* HfTi2VO8 (space group Cmm2): PET-OMat-S (machine-learned potential) atomic volume 11 Å³/atom
* alpha-quartz silica, under uniaxial strain of +1% in the [0001] direction: BKS (force field) atomic volume 13 Å³/atom; vs lab value: unstrained SiO2 (P3221): volume = 13.03 Å³/atom (diffraction)
* La₄ZrSi₂O₁₂ (space group R3̄, No. 148), (0001) in-plane biaxial strain of -2.4%, no out-of-plane cell relaxation: SevenNet-l3i5+D3(BJ) (machine-learned potential) ΔE vs. the undeformed cell 17.26 meV per atom, mean in-plane stress σ_∥ (positive = tensile) -10.38 GPa
* TiSe (space group P63/mmc): vdW-DF-C09 calculated electronic band gap 0.0 eV
* chromium phosphide (CrP) (space group I4/mmm, No. 139): HSE06 hybrid DFT net magnetic moment μ 0.0 μB/atom
* CaPbZr₂O₆ (space group Pmm2, No. 25): MACE-MPA-0 (machine-learned potential) E_f -2.9 eV per atom
* PbGe₂Se₃ (space group Immm, No. 71): SevenNet-l3i5 (machine-learned potential) E_f -0.3 eV per atom
* GeSiO₄ (space group Cmmm, No. 65), with the lattice vectors of SnSiO₄: GW (G0W0@PBE) calculated E_g (direct) 2.424 eV
* ZrTi₄V₂N₇ (space group R3m, No. 160), +1% (0001) biaxial strain: PET-OMat-S (machine-learned potential) atomic volume 10 Å³/atom
* ferric titanate (Fe₂TiO₅) (space group Cmc2₁, No. 36), under uniaxial strain of +1.5% in the [100] direction: revPBE maximum local spin moment 3.965 μB
* 2H-SiGe, +1.2% (0001) biaxial strain: r2SCAN meta-GGA ΔE vs. the undeformed cell 3.870 meV per atom, mean in-plane stress σ_∥ (positive = tensile) 2.510 GPa
* Fe₄GaAlB₄ (space group Cmmm, No. 65), antiferromagnetic order between adjacent (001) planes: DFT (PBEsol) net magnetic moment μ 0.0 μB/atom
* Ta4VC5 (space group I4/mmm): DFT (PBE) electronic DOS in a window of about ±0.2 eV centered on the Fermi energy 0.421 states/eV per atom
* Nb₄IrCu₃ (space group P4/mmm, No. 123): RPBE electronic DOS in a window of about ±0.2 eV centered on the Fermi energy 0.790 states/eV per atom
* FePtNi2 (space group R-3m): DFT (PBE) net magnetic moment μ 1.1 μB/atom
* Ti4TeSe3 (space group P-6m2): SevenNet-0 (machine-learned potential) lowest zone-center optical phonon frequency (negative if imaginary) 73.13 cm⁻¹
* CrFeB₄ (space group P6̄m2, No. 187): DFT-LDA (remark: doubtful: it includes the strain energy of another functional's geometry) E_f -0.3 eV per atom
* Ru₂SnSeS₂ (space group Pc, No. 7): PET-MAD-S 1.6 (machine-learned potential) atomic volume 18 Å³/atom
* lithium niobite (LiNbO₂) (space group P6₃/mmc, No. 194), +2% (112̄0) biaxial strain: HSE06@PBE calculated electronic band gap 2.2 eV
* MgZn2O3 (space group P3m1): GW (G0W0@PBE) calculated electronic band gap 2.6 eV; vs lab value: MgZn2O3 (alloy, P63mc): band gap = 3.99 eV (film, optical transmission)
* AsI3 (space group R-3): PBE0@PBE calculated electronic band gap 3.5 eV; vs lab value: band gap = 2.08 eV (293 K, indirect, optical absorption)
* In₆N₅As (space group Cm, No. 8): PET-MAD-S 1.6 (machine-learned potential) θ_D from elastic constants 331.2 K
* WMo2VS8 (space group Pm): SevenNet-l3i5 (machine-learned potential) (remark: doubtful: it includes the strain energy of another functional's geometry) E_f -0.7 eV per atom
* MgZn₂SeTe₂ (space group Imm2, No. 44), -1.6% (001) biaxial strain: PET-OMat-S+D3(BJ) (machine-learned potential) ΔE vs. the undeformed cell 2.491 meV per atom, mean in-plane stress σ_∥ (positive = tensile) -0.918 GPa
* NiAg (space group R3̄m, No. 166): r2SCAN meta-GGA (remark: doubtful) electronic DOS in a window of about ±0.2 eV centered on the Fermi energy 0.874 states/eV per atom, DOS spin polarization near E_F -63.32 %
* Cs₂Pb₂Cl₃Br₃ (space group P4̄m2, No. 115): DFT (PBEsol) atomic volume 38 Å³/atom
* cuprite cuprous oxide, applied [001]–[110] shear of +6.75%: revPBE (remark: without LO-TO splitting) highest optical phonon frequency at Γ 599 cm⁻¹; vs lab value: unstrained Cu2O (Pn-3m): highest zone-centre phonon = 79 meV, or 637 cm⁻¹ (Γ4- (Γ15-) mode)
* Ba₂Ni₂OS₂F₂ (space group I4/mmm, No. 139): PET-OMat-S (machine-learned potential) bulk modulus 70 GPa
* TiAlAs₂ (space group P4̄m2, No. 115): SevenNet-l3i5 (machine-learned potential) atomic volume 24 Å³/atom
* lithium tungstate (Li₂WO₄) (space group Fd3̄m, No. 227), +1.2% (001) biaxial strain: DFT (PBEsol) lowest zone-center optical phonon frequency (negative if imaginary) 93.32 cm⁻¹, direction-averaged optical dielectric constant 3.404
* ScFePd (space group Imma, No. 74): MACE-MPA-0 (machine-learned potential) bulk modulus 97 GPa
* HfMoS₄ (space group P6̄m2, No. 187), -1.5% (0001) biaxial strain: vdW-DF-C09 calculated electronic band gap 0.0 eV